Calculated properties

TiMnO$_2$Br$_2$ (Pmm2, #25) was studied in PBE+D2 (remark: doubtful: it includes the strain energy of another functional's geometry), where its ΔH$_f$ equals -1.9 eV atom⁻¹.
Within PET-OMAD-S (machine-learned potential), Al$_3$PAs$_2$ (P3m1, #156) is found to have a mean atomic volume of 22 A^3/atom.
AgAlSTe (Pmm2, #25) was studied in DFT-r2SCAN, where its CBM effective mass equals 0.20 m_e.
Experiment gives MoS2 (R3m) a volume of 17.68 Å³/atom (diffraction). 1T-MoS$_2$ (P$\bar{3}$m1, #164) was studied in r2SCAN+rVV10, where its mean atomic volume equals 18 A^3/atom.
Within r2SCAN0, ordered Hf$_{0.5}$Zr$_{0.5}$GeO$_4$ (P2, #3) (lattice fixed to that of HfZrTi$_2$O$_8$) is found to have a calculated band gap of 5.9 eV.
Within DFT-PBEsol, Ti$_2$LaNaO$_6$ (I$\bar{4}$2m, #121) ((100) plane strained biaxially by +2.4%) is found to have a strain energy of 13.87 meV per atom and an average of the two in-plane principal stresses (tension taken as positive) of 7.845 GPa.
ZnIn$_2$Pd (Pmm2, #25) was studied in MACE-MPA-0 (machine-learned potential) (remark: without LO-TO splitting), where its maximum zone-center phonon frequency (no LO-TO splitting) equals 159 cm-1.
Within SevenNet-l3i5 (machine-learned potential), NiPt$_2$IrGe$_2$ (P$\bar{4}$m2, #115) is found to have a mean atomic volume of 15 A^3/atom.
Within DFT-PBE, CO$_2$ (P6$_2$22, #180) (remark: doubtful: it includes the strain energy of another functional's geometry) is found to have a ΔH$_f$ of -0.7 eV atom⁻¹.
Within rev-vdW-DF2, Sn₂AsBr (Amm2, No. 38) (-1.5% uniaxial strain along [100]) is found to have a distance from As to its farthest first-shell neighbor of 2.643 Å and a mean transverse strain ε$_{trans}$ of 0.487 %.
Within PET-OMAD-S (machine-learned potential), InAsN$_2$ (P$\bar{4}$m2, #115) (remark: without LO-TO splitting) is found to have a maximum zone-center phonon frequency (no LO-TO splitting) of 474 cm-1.
Within DFT (LDA), an isolated sheet of PbSe is found to have an electron affinity of 3.5 eV.